Simulation summary

ordered Hf₀.₅Ti₀.₅WO₄(100) surface [Imm2], d_slab = 10.1 Å; HSE06 hybrid DFT; density of states N(E) averaged over approximately E_F ± 0.2 eV: 0.230 states/eV per atom
YFBr2 [Immm], sheet, 3 layers; rVV10; calculated bandgap energy: 3.40 eV
2H-NbS₂, Ni_Nb defect, sublattice concentration 1/8; optB88-vdW (remark: doubtful: the cells may differ in a second way, such as a distortion that only some of them made, so their differences needn't come from the stated change); density of states N(E) averaged over approximately E_F ± 0.4 eV: 0.555 states/eV per atom
ordered Hg₀.₅Zn₀.₅S₀.₅Te₀.₅ [I2₁2₁2₁]; r2SCAN meta-GGA; calculated largest E_g near the Fermi energy: 0.682 eV; calculated highest occupied to lowest unoccupied eigenvalue gap: 0.682 eV
BaZnOS [Cmc21]; DFT (PBEsol); mean atomic volume: 21.0 Å³/atom; vs measured: BaZnOS (Cmcm): volume = 19.47 Å³/atom (240 K, diffraction)
AlBiS₂ [C2/m], Sn_Al defect, sublattice concentration 1/8; DFT-LDA (remark: doubtful); substitutional energy: 2.43 eV
Sc₄Ru₃Si [P4/mmm]; SevenNet-l3i5 (machine-learned potential) (remark: without LO-TO splitting); highest Γ-point phonon frequency: 306 cm^-1
Y₄AsPSe₂ [P2/m]; HISS; density of states N(E) averaged over approximately E_F ± 0.4 eV: 0.265 states/eV per atom
GdInO3 [P63cm], Ga substituting for In, 1 in 6; DFT (PBEsol); cell spin magnetic moment: 42 μB; maximum site-projected spin moment: 6.863 μB
Rh6Ni5 [P-1]; DFT (PBEsol); E_form: 0.04 eV per atom
Mg₂Ga₂S₂Se₃ [P3̄m1]; r2SCAN+rVV10; E_form: -1.16 eV per atom
RhAuCu₂(110) surface [P4/mmm], d_slab = 3.9 Å; DFT (PBEsol); electron work function: 5.22 eV
Sc₃O [P6₃/mcm]; HISS; density of states N(E) averaged over approximately E_F ± 0.4 eV: 0.672 states/eV per atom
ordered SnS₀.₇₅Se₀.₇₅Te₀.₅ [Pm]; r2SCAN+rVV10; density of states N(E) averaged over approximately E_F ± 0.4 eV: 0.189 states/eV per atom
Mg5Sc4 [I4/mmm], In substituting for Mg (next to 8 Mg and 4 Sc), 20% In; r2SCAN+SOC; density of states N(E) averaged over approximately E_F ± 0.4 eV: 0.821 states/eV per atom
cubic antiperovskite Rb₃AuO, neutral Hᵢ defect, 40 atoms per supercell, pure elements as reference; DFT (PBEsol) (remark: doubtful); ΔE_f: 0.68 eV
Pt₄PdCu₄ [I4/mmm]; r2SCAN meta-GGA; unit-cell edge length a: 8.003 Å; length of lattice vector c: 3.862 Å; crystal density: 15.32 g/cm^3; average nearest-neighbor distance: 2.614 Å; smallest interatomic separation: 2.561 Å
rock-salt NbC [Fm-3m], S substituting for C, 1 in 27; r2SCAN meta-GGA (remark: doubtful); substitutional energy: 0.54 eV
CaPbSn₂O₆ [Amm2], neutral V_O defect (site 2 of 4), 30 atoms per supercell, pure elements as reference; DFT-LDA (remark: doubtful: it includes the strain energy of another functional's geometry); ΔE_f: 3.61 eV
A15 Nb3Ga [Pm-3n]; PET-MAD-S 1.6 (machine-learned potential); mean atomic volume: 17.4 Å³/atom; vs measured: volume = 17.21 Å³/atom (diffraction)
Sr₂Hf₃S₈ [C2/m], O_S defect (site 2 of 3), sublattice concentration 1/16; SevenNet-l3i5+D3(BJ) (machine-learned potential); substitutional energy: -2.23 eV
V₃Au₂ [I4/mmm]; DFT (PBEsol); mean atomic volume: 14.5 Å³/atom
Mn₃V₉Si₄ [Pm3̄m]; r2SCAN meta-GGA (remark: doubtful); magnetization M: 0.51 μB per atom
ScFeC2 [P4/nmm], (100) surface, 6.6 Å film; r2SCAN meta-GGA; density of states N(E) averaged over approximately E_F ± 0.2 eV: 0.327 states/eV per atom; near-E_F spin polarization: -8.25 %; maximum site-projected spin moment: 2.882 μB